Zr2N2Te in Immm, +2% (001) biaxial strain by AM05 (remark: doubtful: the gap is so narrow that the bands may be crossed or inverted) -> calculated minimum direct band gap 0.330 eV
wolframite-type indium vanadate, biaxially strained by +2% in the (100) plane, cell otherwise fixed by optB88-vdW -> calculated minimum direct band gap 1.595 eV
SnBr2 (stannous bromide) in Pnma, under uniaxial strain of +3% in the [001] direction, other dimensions fixed by DD-r2SCANH -> calculated minimum direct band gap 3.675 eV; vs experimental value: unstrained SnBr2 (Pnma): band gap = 3.4 eV (powder, 300 K, diffuse reflectance)
RbKGeF6 in P312 by hybrid DFT (HSE06) -> calculated minimum direct band gap 8.184 eV
V2CoIrSi2 in P-4m2, -1% uniaxial strain along [110] by HLE16 (remark: doubtful: the gap is so narrow that the bands may be crossed or inverted) -> calculated minimum direct band gap 0.202 eV
In4GaN5 in I4/m, -1.6% strain applied along the [100] axis by DFT (LDA) -> calculated minimum direct band gap 0.799 eV; vs experimental value: Ga0.2In0.8N (alloy, P63mc): band gap = 0.98 eV (film, 10 K, photoluminescence)
CaTeF6 in C2/m by DFT-PBEsol -> calculated minimum direct band gap 4.443 eV
BaCaTi2O6 in Amm2, +3% (010) biaxial strain by AM05 -> calculated minimum direct band gap 2.470 eV